According to r2SCAN, ZrSiC2 in P63mc has a volume of 13.3 Å³ per atom.
At the PET-OMat-S (machine-learned potential) level, MgZnGeSiN4 in P1 shows a volume of 11.3 Å³ per atom.
At the r2SCAN level, LuF3 in P-3m1 shows a volume of 13.9 Å³ per atom.
At the PBEsol level, MoW3Ge4Si4 in I4mm shows a volume of 14.1 Å³ per atom.
At the PET-OMat-S (machine-learned potential) level, ordered Sn0.125Ge0.25Si0.625 in Amm2 shows a volume of 22.9 Å³ per atom.
According to PBE, wurtzite boron monophosphide has a volume of 11.8 Å³ per atom. In experiments on BP (F-43m), the volume is 11.77 Å³/atom (diffraction).
According to PBEsol, Ta8C5 (tantalum carbide) in R-3m has a volume of 12.9 Å³ per atom.
According to PBE, ScCsBrCl2 in P4/mmm has a volume of 29.5 Å³ per atom.